Calculated properties

Crystal; Symmetry; System; Functional; Remark; Result; expt.
MoTaS₄; P6̄m2; -; rev-vdW-DF2; -; formation energy per atom -1.11 eV/atom; -
FeBr2; -; sheet, two layers, parallel, Br over a deeper Br; rev-vdW-DF2; -; "unit cell dimension a 3.671 Å; mean nearest-neighbor separation 2.602 Å; thickness t measured between outermost atomic centres 9.267 Å; interlayer separation d (center to center) 6.246 Å"; -
fcc platinum; -; -; DFT-PBEsol; -; mean atomic volume 15.0 Å³ per atom; volume = 15.08 Å³/atom (diffraction)
fcc rhodium metal; -; -; DFT-PBE; -; "average DOS within approximately ±0.4 eV of the Fermi level 1.439 states/eV per atom; direction-averaged ωp 9.861 eV; orientation-averaged ρλ product 3.277 10⁻¹⁶ Ω m²"; "plasma energy = 5.19 eV (from infrared Drude fit, optical); Rh (Fm-3m): product of resistivity and mean free path = 4.5 10⁻¹⁶ Ω m² (film, by Fuchs' model, Fuchs-Sondheimer fit of resistivity against thickness)"
ZrS2; -; sheet, two layers, parallel, S over Zr; DFT-HSE06; -; calculated VBM–CBM gap 1.71 eV; -
zinc-blende SiGe; F-43m; 1 + 1 superlattice; SevenNet-0 (machine-learned potential); -; bulk elastic modulus 77 GPa; -
In2Te3; -; sheet, two layers, parallel, Te over a deeper Te; r²SCAN+D3(BJ); -; calculated VBM–CBM gap 0.00 eV; -
PdPtTe₂SeS; Pm; superlattice with 2/2 periodicity; optB88-vdW; -; average DOS within approximately ±0.4 eV of the Fermi level 0.400 states/eV per atom; -
InAlO3; -; sheet, two layers, turned 180°, O over a deeper O; PBE+D3(BJ); -; "unit cell dimension a 3.124 Å; mean nearest-neighbor separation 1.982 Å; thickness t measured between outermost atomic centres 12.19 Å; interlayer separation d (center to center) 7.367 Å"; -
molybdenum diselenide (MoSe₂); -; 2D slab, 2L, parallel, top-layer Se over bottom-layer Mo; PBE+D2; -; ionization energy 5.13 eV; -
PdPtGeSi; Pmc21; 1 + 1 superlattice; DFT-PBEsol; doubtful: it includes the strain energy of another functional's geometry; formation energy per atom -0.57 eV/atom; -
CsRbSe; P4/nmm; 1 + 1 superlattice; DFT-PBE; -; formation energy per atom -1.07 eV/atom; -